Calculated properties

GaAlNb₂ (C2/c) / MACE-MPA-0 (machine-learned potential) / atomic volume 17 Å³/atom
Pd₂Pt₂La₄As₃P (Pmm2) / PBEsol / atomic volume 21 Å³/atom
Mo₃TiHf₂C₂ (P3m1) / PBEsol / atomic volume 15 Å³/atom
Ga₆Au₃Pd (P3m1), at a pressure of 4 GPa / PBEsol / atomic volume 18 Å³/atom
Ga₄Pd₃PtSr₂ (P4̄m2) / PBEsol / atomic volume 20 Å³/atom
Ta₂Ba₄O₉ (P6₃/m), uniaxial strain ε = +2.4% along [11̄00] / r2SCAN / atomic volume 18 Å³/atom [measured: unstrained Ta2Ba4O9 (P63/m): volume = 17.83 Å³/atom (diffraction)]
Mg₂Pb₃Se₅ (R3̄m) / PBEsol / atomic volume 25 Å³/atom
ZnCdSe₂ (Amm2) / PBEsol / atomic volume 22 Å³/atom